Computed values

compound  symmetry  case  functional  remark  result  experimental value
Fe$_{4}$Se$_{3}$Te  #25  biaxially strained by -1% in the (001) plane  DFT-PBEsol  -  cell volume per atom 15.2 A^3/atom  -
Hf$_{3}$SnS$_{8}$  #164  -  PBE+D3(BJ)  -  hole eff. mass (directional harmonic avg.) 0.731 mₑ  -
InAlN2  R-3m  -  DFT (LDA)  -  cell volume per atom 10.3 A^3/atom  -
BaPd$_{2}$P$_{2}$  #123  -  rev-vdW-DF2  -  cell volume per atom 20.9 A^3/atom  -
Cd$_{3}$SeTe$_{2}$  #119  -  DFT-PBEsol  -  cell volume per atom 32.1 A^3/atom  -
Si2GeSn  P3m1  +2.4% biaxial strain in the (11-20) plane  GFN1-xTB (tight binding)  -  elastic strain energy 9.340 meV/atom; mean biaxial stress (tension positive) 2.567 GPa  -
β-silicon nitride  -  -  DFT-PBEsol  -  computed E$_{gap}$ 4.14 eV  Si3N4 (amorphous): band gap = 5.0 eV (approximate value)
Si$_{5}$C$_{4}$Ge  #160  -  DFT-PBEsol  doubtful  electronic DOS in a window of about ±0.2 eV centered on the Fermi energy 0.127 states/eV per atom  -
Ge$_{6}$S$_{3}$Se$_{2}$Te  #123  -  DFT-PBEsol  doubtful: it includes the strain energy of another functional's geometry  formation enthalpy -0.22 eV atom⁻¹  -
Ba$_{2}$SrZr$_{3}$O$_{9}$  #65  -  SevenNet-0 (machine-learned potential)  -  formation enthalpy -3.25 eV atom⁻¹  -
PbPS$_{3}$  #14  -  DFT-PBEsol  -  average first-shell bond length around the S site 2.030 Å  -
Nb$_{3}$MoCo$_{8}$  #115  at p = 3 GPa  DFT-PBEsol  -  electronic DOS in a window of about ±0.4 eV centered on the Fermi energy 1.615 states/eV per atom; maximum local spin moment 0.000 μB  -
Ta$_{2}$NbCrN$_{4}$  #156  biaxially strained by -2.25% in the (11$\bar{2}$0) plane  DFT-PBE  -  a 3.120 Å; unit cell dimension c 11.34 Å; density 9.542 g/cc; average distance from each atom to its closest neighbor 1.939 Å; min. Cr–1NN distance 1.853 Å; maximum first-shell Cr–neighbour separation r$_{max}$ 1.934 Å  -
wurtzite gallium antimonide  #186  under uniaxial strain of -1.5% in the [11$\bar{2}$0] direction  DFT-PBEsol  -  lowest Γ-point phonon frequency excluding acoustic modes (imaginary reported as negative) 36.23 cm⁻¹  -
rorisite (CaFCl)  P4/nmm  at 5 GPa  r2SCAN+rVV10  -  cell volume per atom 15.8 A^3/atom  CaFCl (P4/nmm) at ambient pressure: volume = 17.23 Å³/atom (diffraction)
InAlSb$_{2}$  #115  -  DFT-PBE  -  hole eff. mass (directional harmonic avg.) 0.085 mₑ  -
SrIn2As2  P63/mmc  -3.6% uniaxial strain along [11-20]  DFT (LDA)  -  elastic strain energy 9.826 meV/atom; applied uniaxial stress (σ > 0 for tension) -3.240 GPa  -
SbIn$_{3}$O$_{6}$  #146  -  DFT-PBEsol  -  density 7.007 g/cc; average distance from each atom to its closest neighbor 2.157 Å; a 5.627 Å; unit cell dimension c 14.58 Å; average of the 6 shortest interatomic distances from the Sb site 2.289 Å  -
LaAgO$_{2}$  #166  -  DFT-PBEsol  doubtful  electron effective mass 0.68 mₑ  -
AuZn$_{3}$  #221  -  PW91  without LO-TO splitting  highest-frequency Γ mode without LO–TO splitting 206 cm⁻¹  -
Al$_{3}$PAs$_{2}$  #44  -  DFT-PBEsol  -  hole eff. mass (directional harmonic avg.) 0.271 mₑ; G$_{H}$ 41.56 GPa; Young's modulus (Voigt–Reuss–Hill average) 105.7 GPa; ν$_{VRH}$ 0.271; hardness (Vickers, empirical estimate) 6.275 GPa  -
BeCdSi$_{2}$P$_{4}$  #82  at p = 12 GPa  DFT-PBEsol  -  computed lowest direct band-gap energy E$_{dir}$ 1.163 eV  -
CdZnO$_{2}$  #156  at p = 20 GPa  DFT-PBEsol  doubtful  unit cell dimension c 16.81 Å  -
Y$_{2}$GaInN$_{4}$  #119  -  AM05  doubtful: it includes the strain energy of another functional's geometry  formation enthalpy -0.75 eV atom⁻¹  -
YNi$_{2}$Ge$_{2}$  #139  -  DFT-PBEsol  -  product of resistivity and electron mean free path along the c direction 9.254 10⁻¹⁶ Ω m²  -
tantalum pentoxide  #8  sheared by +1.5% between the [010] and [001] axes  DFT-r2SCAN  -  hole eff. mass (directional harmonic avg.) 2.242 mₑ; elastic strain energy 0.560 meV/atom; shearing stress 0.922 GPa  -
Ga$_{2}$SeTe$_{2}$  -  atomically thin sheet  DFT-PBEsol  -  workfunction 5.08 eV  -
tetragonal ordered Sr0.5Ba0.5HfO3  #123  +1.6% biaxial strain in the (110) plane  DFT-PBE  -  a 4.182 Å; unit cell dimension c 8.472 Å; density 7.600 g/cc; average distance from each atom to its closest neighbor 2.261 Å; min. Ba–1NN distance 2.918 Å; maximum first-shell Ba–neighbour separation r$_{max}$ 3.018 Å  -
Sn$_{2}$GeSi  #160  -  DFT-PBEsol  -  formation enthalpy 0.07 eV atom⁻¹  -
Al$_{2}$B$_{2}$N$_{3}$P  #25  -  AM05  -  hole eff. mass (directional harmonic avg.) 1.191 mₑ  -
PbNbO3  Pm-3m  -  DFT-PBE  doubtful: it includes the strain energy of another functional's geometry  formation enthalpy -1.98 eV atom⁻¹  -
PZT 50/50  #99  -  GW (G₀W₀@PBE)  -  computed E$_{gap}$ 2.96 eV  -